V6CuAg3 (space group Amm2)
functional: r2SCAN meta-GGA
volumetric mass density: 8.033 g/cm^3
mean NN distance: 2.599 Å
a: 4.307 Å
b: 4.308 Å
unit-cell parameter c: 15.44 Å
average bond length from Cu to its 14 closest atoms: 2.876 Å

ordered Mo0.75W0.25 (space group Fm-3m)
functional: r2SCAN meta-GGA
volumetric mass density: 12.46 g/cm^3
mean NN distance: 2.733 Å
a: 6.311 Å
average bond length from Mo to its 8 closest atoms: 2.733 Å
average bond length from W to its 8 closest atoms: 2.733 Å

HfTiInAl (space group I4/mmm)
functional: r2SCAN meta-GGA
volumetric mass density: 8.158 g/cm^3
mean NN distance: 2.890 Å
a: 4.187 Å
unit-cell parameter c: 17.10 Å
average bond length from Ti to its 12 closest atoms: 2.984 Å
average bond length from Hf to its 12 closest atoms: 2.983 Å

CsNa2TaSe3S (space group Cm)
functional: DFT (PBEsol)
volumetric mass density: 4.197 g/cm^3
mean NN distance: 2.599 Å
a: 8.967 Å
b: 10.79 Å
unit-cell parameter c: 6.670 Å
angle β between the conventional lattice vectors a and c: 129.6 °

Fe6IrPtAl8 (space group I4/mmm)
functional: DFT (PBEsol)
volumetric mass density: 8.072 g/cm^3
mean NN distance: 2.483 Å
a: 5.788 Å
unit-cell parameter c: 11.52 Å
average bond length from Pt to its 8 closest atoms: 2.560 Å
average bond length from Ir to its 8 closest atoms: 2.525 Å

AgInSO (space group P2/m)
functional: DFT (PBEsol)
volumetric mass density: 6.509 g/cm^3
mean NN distance: 2.272 Å
a: 5.943 Å
b: 3.510 Å
unit-cell parameter c: 6.658 Å
angle β between the conventional lattice vectors a and c: 95.82 °

TiBiO4 (space group Cmcm)
functional: r2SCAN meta-GGA
volumetric mass density: 6.702 g/cm^3
mean NN distance: 2.023 Å
a: 3.782 Å
b: 15.21 Å
unit-cell parameter c: 5.529 Å
average bond length from Ti to its 6 closest atoms: 1.966 Å

IrP2 (space group P2_1/c)
functional: HSE06 hybrid DFT
volumetric mass density: 9.362 g/cm^3
mean NN distance: 2.244 Å
a: 5.735 Å
b: 5.785 Å
unit-cell parameter c: 5.841 Å
angle β between the conventional lattice vectors a and c: 111.5 °
measured: density 9.32 g/cm³ (300 K), a = 5.74, b = 5.79, c = 5.85 Å (powder, on the paper's own axes)

SrCa3Sc2Ag8Ge6 (space group Fmm2)
functional: r2SCAN meta-GGA
volumetric mass density: 6.185 g/cm^3
mean NN distance: 2.745 Å
a: 8.396 Å
b: 8.460 Å
unit-cell parameter c: 24.14 Å
average bond length from Ca to its 12 closest atoms: 3.301 Å

W4Co8NiPt3 (space group I4/mmm)
functional: r2SCAN meta-GGA
volumetric mass density: 15.51 g/cm^3
mean NN distance: 2.524 Å
a: 7.494 Å
unit-cell parameter c: 7.057 Å
average bond length from Pt to its 12 closest atoms: 2.618 Å
average bond length from Ni to its 12 closest atoms: 2.542 Å

B3PN2 (space group Cmcm)
functional: r2SCAN+rVV10
volumetric mass density: 2.266 g/cm^3
mean NN distance: 1.535 Å
a: 8.236 Å
b: 4.748 Å
unit-cell parameter c: 6.852 Å
average bond length from N to its 3 closest atoms: 1.480 Å

Zr4Ta2NiGe2 (space group Amm2)
functional: r2SCAN meta-GGA
volumetric mass density: 9.305 g/cm^3
mean NN distance: 2.695 Å
a: 3.494 Å
b: 12.92 Å
unit-cell parameter c: 7.362 Å
average bond length from Zr to its 2 closest atoms: 2.642 Å

Ge4Te3Se (space group Pm-3m)
functional: r2SCAN+rVV10
volumetric mass density: 6.198 g/cm^3
mean NN distance: 2.932 Å
a: 5.863 Å
average bond length from Te to its 6 closest atoms: 2.932 Å
average bond length from Se to its 6 closest atoms: 2.932 Å

LaSbO2Te (space group I4mm)
functional: DFT (PBEsol)
volumetric mass density: 7.141 g/cm^3
mean NN distance: 2.489 Å
average bond length from Sb to its 4 closest atoms: 2.232 Å

Hf6Rh8NiPt (space group I4/mmm)
functional: r2SCAN meta-GGA
volumetric mass density: 13.88 g/cm^3
mean NN distance: 2.693 Å
a: 6.247 Å
unit-cell parameter c: 13.17 Å
average bond length from Ni to its 14 closest atoms: 2.945 Å
average bond length from Pt to its 14 closest atoms: 2.978 Å

AlGaTe5 (space group P1)
functional: HSE06+D3
volumetric mass density: 5.291 g/cm^3
mean NN distance: 2.655 Å
average bond length from Al to its 4 closest atoms: 2.643 Å
average bond length from Ga to its 4 closest atoms: 2.653 Å